Calculated properties

SevenNet-0 (machine-learned potential) gives trigonal HfZrO (P3m1) a volume per atom of 15.1 Å³/atom.
DFT-PBEsol predicts that orthorhombic IrCo$_3$Si$_2$ (Pmc2$_1$) has a volume per atom of 11.2 Å³/atom.
r2SCAN+D3(BJ) gives tetragonal ZrPt$_7$Ge$_2$ (I4/mmm) a volume per atom of 16.2 Å³/atom.
DFT-PBEsol predicts that orthorhombic BeZn$_3$S$_4$ (Fmm2) (remark: doubtful: it relaxed to a cell whose proportions differ from the given one's by over 8%) has a volume per atom of 17.8 Å³/atom.
DFT-r2SCAN predicts that triclinic LaCoN$_3$ (P$\bar{1}$) has a volume per atom of 15.4 Å³/atom.
HISS predicts that monoclinic Fe$_2$Co$_3$Pt$_2$ (C2/m) has a volume per atom of 13.9 Å³/atom.
DFT-HSE06 gives Y2Sc2InN5 (C2) a volume per atom of 12.9 Å³/atom.
DFT-PBEsol predicts that tetragonal Mg$_3$Zn$_3$B$_2$N$_6$ (I4mm) has a volume per atom of 10.4 Å³/atom.
DFT-HSE06 gives tetragonal Cs$_2$TlVSe$_4$ (I$\bar{4}$2m) a volume per atom of 36.7 Å³/atom.
DFT-r2SCAN predicts that monoclinic SrSnS$_2$ (Cm) has a volume per atom of 26.8 Å³/atom.
r2SCAN+rVV10 predicts that tetragonal Pb$_4$SSe$_2$Te (P4/mmm) has a volume per atom of 29.7 Å³/atom.
r2SCAN+D3(BJ) gives HfZrTi2Sn2S12 (P1) a volume per atom of 21.7 Å³/atom.
DFT-PBEsol gives monoclinic Sn$_2$BiSbSe$_5$ (Cm) a volume per atom of 28.0 Å³/atom.
DFT-PBEsol predicts that rock salt argentous fluoride has a volume per atom of 14.6 Å³/atom. In experiments on it, the volume is 14.89 Å³/atom (diffraction).
DFT-PBEsol predicts that stannite Ag2CdGeSe4 (I-42m) has a volume per atom of 25.7 Å³/atom.
DFT-PBEsol predicts that orthorhombic phosphorus(V) bromide (Pbcm) has a volume per atom of 36.3 Å³/atom. When PBr5 (Pbcm) is measured, the volume is 32.83 Å³/atom (diffraction).